Computed values

Calculations on a 2D form of InTe with r²SCAN yield a calculated band gap of 1.4 eV.
Calculations on Ge5Si (Imm2, #44) with LDA yield a volume of 21 Å³ per atom.
Calculations on a (110)-oriented B2 NiAl surface (6.1 Å slab) with PBE yield a density of states within about 0.2 eV of the Fermi level of 0.538 states/eV per atom.
With EAM (force field), we obtain for a (100)-oriented Fe2Co5 surface (C2/m, #12) (7.9 Å slab) a surface energy of 2.2 J/m².
With optB88-vdW, we obtain for substitutional vanadium on the Mo site in WMoS4 (R3m, #160) (on 1 of 4 sublattice sites) a calculated widest gap near the Fermi level of 0.710 eV and a calculated gap between filled and empty levels of 0.000 eV. In the lab, Mo0.5W0.5S2 (R3m) shows a band gap of 2.2 eV (nanostructure, 1 layer, 295 K, scanning tunnelling spectroscopy).
Calculations on the (010) surface of PdNiSi2 (Pmn21) (5.3 Å film) with LDA yield a work function of 5.1 eV.
With PBEsol, we obtain for NiO (R-3m, #166) a largest spin moment on one atom of 1.261 μB. Experiment gives it an ordered moment of 2 μB (rhombohedral, for Ni, neutron diffraction).
Calculations on the (11-20) surface of Cd2ZnS3 (P3m1) (4.1 Å film) with HSE06+D3(BJ) yield an electron affinity of 3.4 eV.